Simulation summary

Formula & Space group & Case & lab value & Functional & Remark & Result \\
\hline
β-Sn3N4 & P63/m & -3% biaxial strain in the (0001) plane & unstrained Sn3N4 (γ, spinel, Fd-3m): density = 7.42 g/cm³ & r²SCAN & - & unit-cell parameter a 8.591 angstrom; c 3.505 angstrom; ρ 6.109 g/cm^3; average nearest-neighbor distance ⟨d$_{NN}$⟩ 2.010 angstrom; shortest bond length from N to its first coordination sphere 1.997 angstrom; first-shell N bond distance (max.) 2.043 angstrom \\
monoclinic scandium cobalt ruthenium oxide Sc$_{2}$CoRuO$_{6}$ & C2/m & - & - & LDA & doubtful: it includes the strain energy of another functional's geometry & heat of formation -2.43 eV per atom \\
tetragonal cesium silver fluoride CsAgF$_{3}$ & I4/mcm & +2.4% biaxial strain in the (001) plane & - & MS2 & - & density of states N(E) averaged over approximately E$_{F}$ ± 0.2 eV 0.211 states/eV per atom \\
rhombohedral ordered K$_{0.5}$Li$_{0.5}$BiO$_{3}$ & R3m & - & - & LDA & - & density of states N(E) averaged over approximately E$_{F}$ ± 0.2 eV 1.066 states/eV per atom \\
K2EuNb2O7 & I4/mmm & - & - & PBE+U & - & unit-cell parameter a 4.045 angstrom; c 22.01 angstrom \\
trigonal AgRbGeF$_{6}$ & P3m1 & +0.8% uniaxial strain along [0001] & - & PET-OMAD-S+D3(BJ) (machine-learned potential) & - & mean atomic volume 14.4 Å3/atom \\
trigonal ordered In$_{0.5}$Ga$_{0.5}$Se$_{0.75}$Te$_{0.25}$ & P3m1 & +3.6% shear strain between [11-20] and [0001] & - & PBE+D3(BJ) & - & elastic strain energy 0.991 meV atom⁻¹; shearing stress (τ) 0.300 GPa \\
orthorhombic copper bismuth hydride CuBiH$_{4}$ & Cmmm & - & - & GGA-PBE & - & electronic DOS g(E$_{F}$) 0.192 states/eV per atom \\
trigonal FeNa$_{2}$O$_{2}$F & P$\bar{3}$m1 & - & - & PBE+U & - & heat of formation -2.18 eV per atom \\
GaAlN2 & P3m1 & P3m1 order with 33% unlike pairs & - & GGA-PBEsol & - & energy measured from that of the P3m1 ordering with an unlike-pair fraction of 17% 1.068 meV atom⁻¹ \\
rhombohedral ordered AgTa$_{0.5}$Nb$_{0.5}$O$_{3}$ & R3 & +1% biaxial strain in the (0001) plane & - & GGA-PBE & - & lattice strain Δd/d$_{0}$ of the (0001) planes -0.950 % \\
trigonal Al$_{2}$NP & P3m1 & -1.2% biaxial strain in the (0001) plane & - & GGA-PBE & - & mean atomic volume 15.2 Å3/atom \\
rhombohedral ordered Ge$_{0.5}$Si$_{5.5}$C & R3m & -2.4% biaxial strain in the (0001) plane & - & GGA-PBEsol & - & unit-cell parameter a 3.544 angstrom; c 64.40 angstrom; ρ 2.884 g/cm^3; average nearest-neighbor distance ⟨d$_{NN}$⟩ 2.145 angstrom; shortest bond length from Ge to its first coordination sphere 2.295 angstrom; first-shell Ge bond distance (max.) 2.378 angstrom \\
tetragonal Au & I4/mmm & - & Au (Fm-3m): density = 19.3 g/cm³ (pure) & LDA & - & unit-cell parameter a 3.434 angstrom; c 2.852 angstrom; ρ 19.45 g/cm^3; average nearest-neighbor distance ⟨d$_{NN}$⟩ 2.816 angstrom \\
ZrRuN2 & P-3m1 & - & - & GGA-PBE & - & mean atomic volume 11.2 Å3/atom \\
ScInO3 & R3c & - & - & mBJ & - & average electron effective mass 0.49 mₑ \\
trigonal Sn$_{2}$Si$_{6}$C$_{7}$Ge & P3m1 & - & - & GGA-PBEsol & - & unit-cell parameter a 3.257 angstrom; c 22.09 angstrom; ρ 4.604 g/cm^3; average nearest-neighbor distance ⟨d$_{NN}$⟩ 1.937 angstrom; shortest bond length from Si to its first coordination sphere 1.849 angstrom; first-shell Si bond distance (max.) 1.973 angstrom \\
monoclinic ordered Hf$_{0.5}$Ti$_{0.5}$S$_{2}$ & P2/m & - & - & HSE & doubtful: the step to a band edge, which was taken from another method's bands, may not hold here & calculated lowest direct band-gap energy E$_{dir}$ 1.028 eV \\
monoclinic ordered IrPtGe$_{0.5}$Si$_{1.5}$ & Pm & +2% biaxial strain in the (001) plane & - & GGA-PBE & - & density of states N(E) averaged over approximately E$_{F}$ ± 0.2 eV 0.163 states/eV per atom; elastic strain energy 11.26 meV atom⁻¹; half-trace of the in-plane stress tensor (compression negative) 5.758 GPa \\
orthorhombic CdSrAsBr & Pmm2 & - & - & GGA-PBEsol & - & heat of formation -0.91 eV per atom \\
Cd2ZnTe3 & Imm2 & - & - & LDA & - & mean atomic volume 31.3 Å3/atom \\
monoclinic ordered In$_{0.5}$Al$_{0.5}$Sb$_{0.25}$As$_{0.75}$ & Pm & - & - & LDA & - & speed of sound (shear waves, polycrystal) 2.517 km/s; θ$_{D}$ from elastic constants 280.6 K \\
perovskite MnRbF$_{3}$ & Pm$\bar{3}$m & +0.8% biaxial strain in the (001) plane & - & r²SCAN & - & mean atomic volume 15.2 Å3/atom \\
Ti2MoCN2 & P3m1 & - & - & GGA-PBE & doubtful: it includes the strain energy of another functional's geometry & heat of formation -1.06 eV per atom \\
K3Cd2Cl7 & I4/mmm & -1.5% biaxial strain in the (100) plane & - & GGA-PBE & - & mean atomic volume 29.6 Å3/atom \\
antiperovskite PdFe$_{3}$N & - & +1.5% biaxial strain in the (001) plane & - & MACE-MPA-0 (machine-learned potential) & - & mean atomic volume 11.5 Å3/atom \\
rhombohedral TiHf$_{4}$CN$_{4}$ & R3m & - & - & SevenNet-l3i5 (machine-learned potential) & - & heat of formation -1.64 eV per atom \\
Mn2As & P4/nmm & +2.4% uniaxial strain along [110], other dimensions held & unstrained Mn2As (tetragonal, P4/nmm): ordered moment = 3.7 μB (powder, for Mn, Mn(I) site, neutron diffraction) & GGA-PBEsol & - & density of states N(E) averaged over approximately E$_{F}$ ± 0.2 eV 0.562 states/eV per atom; DOS spin polarization near E$_{F}$ -38.20 %; largest single-site spin moment (m$_{max}$) 2.972 μB; elastic strain energy 5.543 meV atom⁻¹; uniaxial stress (+ tensile, − compressive) 5.825 GPa \\
monoclinic ordered RuNiGe$_{0.5}$Si$_{1.5}$ & Pm & - & - & PET-OMat-S (machine-learned potential) & - & lowest optical phonon frequency at Γ (imaginary shown as negative) 117.2 cm⁻¹ \\
monoclinic Zr$_{3}$Ge$_{3}$N$_{8}$ & C2 & +1% biaxial strain in the (100) plane & - & LDA & - & average electron effective mass 0.63 mₑ \\
hexagonal ordered MnS$_{0.5}$Se$_{0.5}$ & P$\bar{6}$m2 & - & - & LDA & - & avg. Fermi velocity v$_{F}$ 2.446 10⁵ m/s; largest single-site spin moment (m$_{max}$) 3.334 μB \\
B2 AlNi & - & - & bulk modulus = 158 GPa & EAM (force field) & - & bulk modulus 100 GPa \\